{"formula": "Mg2Ti3SnO10", "sg": "Cm, #8", "xc": "PBEsol", "remark": "doubtful: it includes the strain energy of another functional's geometry", "E_f [eV atom⁻¹]": -2.81}
{"formula": "CaTiO3", "sg": "Imma, #74", "xc": "SevenNet-l3i5 (machine-learned potential)", "E_f [eV atom⁻¹]": -3.14, "observed": "CaTiO3 (β): formation enthalpy = -1660.6 kJ/mol (298 K)"}
{"formula": "wurtzite CdTe", "sg": "P63mc", "case": "(11-20) surface, 9.2 Å film", "xc": "optB88-vdW", "E_surf [J m⁻²]": 0.29}
{"formula": "FeCoNi", "sg": "I4mm, #107", "case": "point defect Zn_{Fe}, 20% Zn", "xc": "PBEsol", "density of states N(E) averaged over approximately EF ± 0.4 eV [states/eV per atom]": 1.074, "near-EF spin polarization [%]": -53.54, "M_tot per cell [μB]": 20.68, "largest local spin magnetic moment μ_spin [μB]": 2.453}
{"formula": "zinc-blende CdO", "case": "(110) surface, 10.8 Å film", "xc": "PBEsol", "E_surf [J m⁻²]": 0.81, "observed": "CdO (Fm-3m): mean surface energy = 0.5 J/m² (rough surface enthalpy from heat of dissolution of powder, heat of solution calorimetry)"}
{"formula": "Mg3SbAsP4", "sg": "P-43m, #215", "xc": "PBEsol", "ρ [g/cm³]": 3.046, "nearest-neighbor distance averaged over all atoms [Å]": 2.551, "unit cell dimension a [Å]": 5.986, "average nearest-neighbor distance around Sb (CN = 4) [Å]": 2.667, "average nearest-neighbor distance around As (CN = 4) [Å]": 2.517}
{"formula": "CrOCl", "case": "Se substituting for Cl in a sheet, 12.5% Se", "xc": "PBE", "remark": "doubtful", "electron affinity (EA) [eV]": 5.35}
{"formula": "CdZnSe2", "sg": "P3m1", "case": "(11-20) surface, 4.1 Å film", "xc": "r2SCAN+D4", "valence band maximum below the vacuum level [eV]": 6.16}
{"formula": "YSc2AlN4", "sg": "I-4m2, #119", "xc": "RPBE", "remark": "doubtful: it includes the strain energy of another functional's geometry", "energy relative to the composition-weighted average of YSc3N4 and YAl3N4 in their I4/mmm forms [meV atom⁻¹]": 66.20}
{"formula": "Cs2SnI6 double perovskite", "case": "(111) surface, 20.0 Å film", "xc": "PBE", "electron affinity (EA) [eV]": 5.07}
{"formula": "alpha-PbO2-type GeO2", "xc": "SevenNet-0 (machine-learned potential)", "E_f [eV atom⁻¹]": -1.62, "observed": "GeO2 (hexagonal, P3121): formation enthalpy = -551 kJ/mol (298 K)"}
{"formula": "SnC", "sg": "P63mc", "xc": "PBEsol", "atomic volume [Å^3/atom]": 15.9}
{"formula": "Li2ZrRh4Bi", "sg": "R-3m", "xc": "r2SCAN+rVV10", "density of states N(E) averaged over approximately EF ± 0.4 eV [states/eV per atom]": 0.305}
{"formula": "MnFeCoSi", "sg": "F-43m", "case": "neutral Mn vacancy, 32-atom cell, from the pure elements", "xc": "PET-OMat-S (machine-learned potential)", "defect formation enthalpy ΔHf [eV]": 0.95}
{"formula": "BiSbSeTe2", "sg": "R3m, #160", "case": "two-dimensional (2D) nanosheet, 2 layers", "xc": "RPBE+D3", "computed band-gap energy [eV]": 0.51}
{"formula": "monoclinic AlNbO4", "sg": "C2/m", "case": "(100) surface, 17.4 Å film", "xc": "r2SCAN", "computed band-gap energy [eV]": 3.62}
{"formula": "Mo2Co2Ni", "sg": "I4/mmm", "case": "(110) surface, 7.4 Å film", "xc": "PBEsol", "nearest-neighbor distance averaged over all atoms [Å]": 2.408, "height difference between the highest and lowest nuclei in the film [Å]": 5.543, "smallest interatomic separation [Å]": 2.357}
{"formula": "HgSe", "sg": "P3_221, #154", "case": "point defect Cd_{Hg}, 1 in 12", "xc": "PBE", "energy of substitution [eV]": -0.59}
{"formula": "TaWO4", "sg": "Cmmm, #65", "case": "(100) surface, 7.0 Å film", "xc": "PBEsol", "nearest-neighbor distance averaged over all atoms [Å]": 1.957, "height difference between the highest and lowest nuclei in the film [Å]": 6.847, "smallest interatomic separation [Å]": 1.896}
{"formula": "SnCuO2", "sg": "P4mm, #99", "case": "two-dimensional (2D) nanosheet, 1 layer", "xc": "PBE+U+D3", "remark": "doubtful", "electron work function [eV]": 4.86}
{"formula": "Hf2TaSi9C12", "sg": "P31m, #157", "xc": "PET-OMat-S (machine-learned potential)", "GH [GPa]": 90.41, "Hill Young's modulus EH [GPa]": 233.2, "maximum zone-centre vibrational frequency of the computational cell [cm^-1]": 847.3, "energy relative to the composition-weighted average of TaSi3C4 and HfSi3C4 in their P3m1 forms [meV atom⁻¹]": -9.862}
{"formula": "ordered Hf0.25Ti0.75O2", "sg": "C222, #21", "case": "point defect Ti_{i}[0], 36-atom cell, from the pure elements", "xc": "PBEsol", "defect formation enthalpy ΔHf [eV]": -0.89}
{"formula": "In2AlAs2Sb", "sg": "Imm2, #44", "case": "point defect Sn_{In} (next to 4 As), 1 in 10", "xc": "PBE+D3(BJ)", "remark": "doubtful: it includes the strain energy of another functional's geometry", "energy of substitution [eV]": 0.52}
{"formula": "BP", "case": "two-dimensional (2D) nanosheet", "xc": "r2SCAN", "computed band-gap energy [eV]": 1.10}
{"formula": "ordered Ga0.5Al0.5Sb", "sg": "P3m1, #156", "case": "(11-20) surface, 6.6 Å film", "xc": "PBE", "electron affinity (EA) [eV]": 4.50}
{"formula": "NiCu5", "sg": "C2/m, #12", "xc": "EAM (force field)", "atomic volume [Å^3/atom]": 11.8}
{"formula": "BaFe2Se3", "sg": "Pnma, #62", "xc": "PBE", "remark": "not the ground state", "density of states N(E) averaged over approximately EF ± 0.4 eV [states/eV per atom]": 0.624, "near-EF spin polarization [%]": -2.21, "largest local spin magnetic moment μ_spin [μB]": 2.792, "observed": "ordered moment = 2.8 μB (orthorhombic Pnma, powder, for Fe, neutron scattering)"}
{"formula": "α-Si3N4", "sg": "P31c", "case": "C substituting for N (site 4 of 4), 1 in 16", "xc": "PBEsol", "computed widest DOS gap near the Fermi level EF [eV]": 3.118, "computed energy gap between occupied and unoccupied states [eV]": 1.026, "observed": "undoped Si3N4 (P31c): optical gap = 5.6 eV (powder, diffuse reflectance edge)"}
{"formula": "ordered Sn0.5Ge0.25Si0.25", "sg": "P3m1, #156", "case": "point defect Si_{Sn}[0] (next to 3 Ge and 1 Si), 32-atom cell, from the pure elements", "xc": "PBEsol", "defect formation enthalpy ΔHf [eV]": 0.10}
{"formula": "FeB-type ZrSi", "case": "(100) surface, 6.9 Å film", "xc": "LDA", "density of states N(E) averaged over approximately EF ± 0.2 eV [states/eV per atom]": 0.552}
{"formula": "ordered MoSSe0.5Te0.5", "sg": "Cm, #8", "xc": "PET-OMat-S+D3(BJ) (machine-learned potential)", "incompressibility [GPa]": 61}
{"formula": "ordered CdS0.5Se0.5", "sg": "P3m1, #156", "xc": "HSE06", "computed band-gap energy [eV]": 1.66}